Ca2CuO3 (No. 71) ((100) biaxial strain, ε = +1%) was studied in r2SCAN meta-GGA, where its cell length a equals 3.233 Å, its cell parameter along the b axis equals 3.822 Å, its lattice parameter c equals 12.22 Å, its mass density equals 4.215 g/cm^3, its ⟨d_NN⟩ equals 2.067 Å and its smallest first-neighbour distance of calcium equals 2.342 Å. Experiment gives Ca2CuO3 (Immm) a = 3.259, b = 3.779, c = 12.239 Å (diffraction, on the paper's own axes). Experiment gives unstrained Ca2CuO3 (Immm) a density of 4.28 g/cm³ (single crystal, directly measured density).
Mg2CoZn2Hg (C2/m) was studied in DFT (PBEsol), where its lowest optical-branch frequency at the BZ center (negative for an imaginary mode) equals 48.11 cm⁻¹.
Within HSE06 hybrid DFT, chalcopyrite CuInSe2 (I-42d) (+2.4% biaxial strain in the (110) plane) is found to have a computed smallest direct gap of 0.695 eV, a strain energy per atom of 9.247 meV per atom and an average of the two in-plane principal stresses (tension taken as positive) of 2.483 GPa. In experiments on unstrained CuInSe2 (chalcopyrite, I-42d), the band gap is 1.04 eV (300 K).
Y3Pt2Ga (No. 123) was studied in DFT-LDA, where its mean atomic volume equals 21 Å³/atom.